Sr5In2Se6 in R-3m / HSE06 hybrid DFT / calculated energy gap: 1.43 eV
Mo3 S8 Te6 W4 in R3 / r2SCAN+rVV10 / calculated energy gap: 1.09 eV
Be3 Mg1 Te8 Zn4 in P-4 / G0W0 with spin-orbit coupling / calculated energy gap: 3.06 eV
antimony(III) telluride (Sb2Te3) in P63mc / HSE06 hybrid DFT / calculated energy gap: 0.49 eV; vs measured: Sb2Te3 (R-3m): band gap 0.28 eV
V2O5 in P4 / HSE06 hybrid DFT / calculated energy gap: 2.66 eV; vs measured: V2O5 (orthorhombic layered (Pmmn)): optical gap 2.3 eV (single crystal, 300 K, transmission EELS)
C1 F6 Hf2 N2 in P42/mcm / r2SCANh / calculated energy gap: 3.92 eV
As1 Be1 Ga1 Te1 in Pmn21, start: r²SCAN / GW (G0W0@r2SCAN) / calculated energy gap: 2.49 eV
S3 Se3 V2 W1 in P63cm / HSE06 hybrid DFT / calculated energy gap: 0.83 eV
As1 Cu1 Se1 in Pnma / HSE06 hybrid DFT / calculated energy gap: 0.14 eV
Cs2Hg2CdSe3S in C2/m / HSE06 hybrid DFT / calculated energy gap: 2.34 eV
In1 S2 Sc1 in R-3m / HSE06 hybrid DFT / calculated energy gap: 0.79 eV
lithium strontium phosphate (LiSrPO4) in P31c / DD-r2SCANH with spin-orbit coupling / calculated energy gap: 8.88 eV
KBeHCl2 in Pnma / r2SCAN meta-GGA / calculated energy gap: 6.07 eV
Br1 I1 Zr1 in R3m / HSE06 hybrid DFT / calculated energy gap: 1.07 eV
Mg19BeSe19S in R3m / HSE06 hybrid DFT / calculated energy gap: 0.74 eV
Ge1 S4 Sc5 in I4/m / r2SCAN meta-GGA / calculated energy gap: 0.00 eV
F6 Hf2 O2 in Cmmm / HSE06 hybrid DFT / calculated energy gap: 4.40 eV
C1 N4 Si2 in Aea2 / DD-RSH-CAM / calculated energy gap: 7.44 eV
(SF3)(BF4) in R3m / HSE06+D3 / calculated energy gap: 7.83 eV
As1 Cd1 Sb1 in I212121 / r2SCAN+rVV10 / calculated energy gap: 0.22 eV
delta-GaSe in P63mc / HSE06+D3 / calculated energy gap: 1.71 eV; vs measured: GaSe (P63mc): band gap 3.5 eV (film, 1 layer, 77 K, scanning tunnelling spectroscopy)
Al1 Au1 Hg2 Te4 in I-42m / r2SCAN+rVV10 / calculated energy gap: 0.10 eV
Eu3 O8 Ta2 in I41/a / r2SCAN meta-GGA / calculated energy gap: 0.47 eV
CdZnCl4 in P-42m / HSE06+D3 / calculated energy gap: 4.86 eV
F6 Hg3 O2 Sn1 in R-3m / B3LYP / calculated energy gap: 2.34 eV
Cu3 In6 Si1 Te13 Tl1 in P1 / an optimally tuned hybrid with spin-orbit coupling / calculated energy gap: 1.36 eV
Mg2PbAs2 in Pnma / HSE06 with spin-orbit coupling / calculated energy gap: 0.83 eV
Nd3Ga5O12 in Ia-3d / HSE06 hybrid DFT (remark: 4f levels left out) / calculated energy gap: 4.95 eV
SiS in Cmc21 / HSE06 hybrid DFT / calculated energy gap: 0.83 eV
MgZnO2 in Pnma / r2SCAN+rVV10 / calculated energy gap: 2.96 eV; vs measured: Mg0.5Zn0.5O (alloy): band gap 4.5 eV (film, metastable solid solution)
Al1 Fe1 Ru1 V1 in F-43m / HSE06 hybrid DFT / calculated energy gap: 0.76 eV
Li2 Mg1 Se2 in P42/nmc / DD-RSH-CAM with spin-orbit coupling / calculated energy gap: 4.44 eV